DFT results

| compound | symmetry | system | theory | remark | result | experiment |
|---|---|---|---|---|---|---|
| Cs2SnBr6 | Fm-3m, No. 225 | on the lattice of Cs2SnI6 | r2SCAN+SOC | - | bulk modulus B 1 GPa | - |
| Ca2ZrHfO6 | P4mm, No. 99 | - | WC | - | computed energy gap 3.47 eV | - |
| TaNbMo4P6 | Cm | -4.5% biaxial strain in the (100) plane, other dimensions held | DFT-PBEsol | - | energy relative to the unstrained structure 116.8 meV/atom; ⟨σ_∥⟩ (tension positive) -31.58 GPa | - |
| SnSi5Ge6 | C2 | -1% biaxial strain in the (010) plane | DFT-PBEsol | - | hole conductivity effective mass (directional harmonic mean) 0.134 m0; energy relative to the unstrained structure 1.939 meV/atom; ⟨σ_∥⟩ (tension positive) -1.413 GPa | - |
| NiZnInSn | P3m1, No. 156 | - | DFT-PBE | - | DOS near E_F (about ±0.2 eV) 0.462 states/eV per atom; ⟨v_F⟩ 7.832 10⁵ m/s | - |
| Sn4S5TeSe2 | Cm, No. 8 | - | DFT (LDA) | doubtful: it includes the strain energy of another functional's geometry | formation enthalpy -0.40 eV/atom | - |
| In2GaAs3 | P3m1, No. 156 | - | DFT-r2SCAN | - | V/N 26.5 A^3/atom | - |
| SnC3Si | R3m, No. 160 | at 12 GPa | MACE-MPA-0 (machine-learned potential) | - | V/N 11.1 A^3/atom | - |
| GeBi2Te4 | - | sheet | DFT-PBEsol | - | a 4.255 Å; mean nearest-neighbour (NN) spacing 2.998 Å; distance between the outermost atomic planes 11.11 Å; d_min(Ge–first shell) 2.814 Å; maximum first-shell bond length around germanium 2.814 Å | - |
| SnSi2Ge3 | P3m1, No. 156 | - | PET-MAD-S 1.6 (machine-learned potential) | - | bulk modulus B 67 GPa | - |
| MnFe2Ni9 | Cmmm, No. 65 | - | DFT-r2SCAN | - | DOS near E_F (about ±0.4 eV) 0.536 states/eV per atom; spin polarisation of the electronic states near the Fermi level -45.94 %; maximum spin magnetic moment on a single atom 3.607 Bohr magnetons | - |
| TaGe2Sb | R3m, No. 160 | +2% biaxial strain in the (0001) plane | DFT-r2SCAN | - | DOS near E_F (about ±0.2 eV) 0.529 states/eV per atom; ⟨v_F⟩ 3.515 10⁵ m/s; energy relative to the unstrained structure 6.757 meV/atom; ⟨σ_∥⟩ (tension positive) 2.579 GPa | - |
| Co | Fm-3m | - | DFT-PBEsol | - | stiffness matrix element C12 199.1 GPa; stiffness matrix element C44 165.5 GPa; maximum spin magnetic moment on a single atom 1.618 Bohr magnetons | C12 = 160 GPa (298 K), C44 = 92 GPa (298 K); Co (cubic close-packed (fcc), nanocrystalline, Fm-3m): ordered moment = 1.8 μB (film, 21.6 nm, for Co, 300 K, SQUID magnetometry) |
| AlGa3P4 | P-43m, No. 215 | - | DFT-PBE | - | conduction-band effective mass 0.19 m0 | - |
| LiC | Immm, No. 71 | +2% biaxial strain in the (001) plane | MACE-MPA-0 (machine-learned potential) | - | energy relative to the unstrained structure 4.091 meV/atom; ⟨σ_∥⟩ (tension positive) 2.652 GPa | - |
| TiZrO4 | Pc, No. 7 | - | MACE-MPA-0 (machine-learned potential) | - | V/N 11.4 A^3/atom | - |
| Ba2TaRuO6 | P4/mmm, No. 123 | - | DFT (LDA) | - | net magnetization 0.04 μB per atom | - |
| Ti2SiC | P-6m2, No. 187 | - | DFT-PBEsol | - | DOS near E_F (about ±0.2 eV) 0.374 states/eV per atom; ⟨v_F⟩ 4.084 10⁵ m/s | - |
| PbSiC2 | P63mc | - | GW (G0W0 from PBE) | - | computed energy gap 1.18 eV | - |
| RbInS2 | I-42d, No. 122 | at 3 GPa | DFT-PBEsol | - | volume change -10.88 % | - |
| Mn2PBr | R3m, No. 160 | - | rev-vdW-DF2 | - | net magnetization 0.49 μB per atom | - |
| PrNi2Cd2Al8 | Cmcm, No. 63 | - | DFT-PBE | - | formation enthalpy -0.28 eV/atom | - |
| TlSnF3 | Pm-3m | - | DFT-PBEsol | - | formation enthalpy -1.94 eV/atom | - |
| Sn5SbAs6 | Cm | -1% biaxial strain in the (100) plane | DFT-PBE | - | computed energy gap 0.00 eV | - |
| Fe2Co3Ni3 | P-4m2, No. 115 | - | DFT-PBE | - | DOS near E_F (about ±0.2 eV) 0.742 states/eV per atom; spin polarisation of the electronic states near the Fermi level -57.03 %; maximum spin magnetic moment on a single atom 2.735 Bohr magnetons | - |
| Cd | Fm-3m | - | PET-OMat-S (machine-learned potential) | - | V/N 22.7 A^3/atom | Cd (P63/mmc): volume = 21.59 Å³/atom (diffraction) |
| CuCoNi | I4mm | - | DFT-PBEsol | doubtful | lattice constant c 10.58 Å | - |
| 4H-Ag | - | - | DFT-PBEsol | - | DOS near E_F (about ±0.2 eV) 0.272 states/eV per atom; ⟨v_F⟩ 13.60 10⁵ m/s; energy relative to the R-3m phase 0.37 meV/atom | - |
| K2CoZn2O4 | C2/c, No. 15 | - | DFT-r2SCAN | - | maximum spin magnetic moment on a single atom 2.580 Bohr magnetons | - |
| SnSiGe2 | I-42d, No. 122 | -3% biaxial strain in the (001) plane | GFN1-xTB (tight binding) | - | V/N 24.5 A^3/atom | - |
| cubic BaFeO3 | - | - | RPBE | - | net magnetization 0.75 μB per atom | saturation moment per atom = 0.7 μB (cubic perovskite, powder, in a saturating field, magnetisation) |
| Nb4VC2N3 | Cm, No. 8 | - | PET-OMat-S (machine-learned potential) | without LO-TO splitting | highest phonon wavenumber at q = 0 (without LO–TO splitting) 648 1/cm | - |